First-principles data

PW91 run on hexagonal ordered W0.5Mo0.5S2 in P-6m2, neutral molybdenum on the sulfur site (MoS) (next to 3 Mo), 24-atom supercell, elemental reference states (remark: doubtful: it includes the strain energy of another functional's geometry) finished: energy of formation = 4.86 eV
DFT (PBEsol) run on trigonal S2Ti in P-3m1, sheet, 5 monolayers finished: computed bandgap = 0.00 eV [expt.: S2Ti (P-3m1): band gap 1.0 eV (film, 1 layer, ARPES)]
DFT (PBE) run on rhombohedral AlIr in R-3m finished: V/N = 13.7 Å3/atom
r2SCAN meta-GGA run on orthorhombic BMo3 in Cmcm, oxygen substituting for boron (OB), on 1 of 6 sublattice sites finished: substitutional energy = -0.35 eV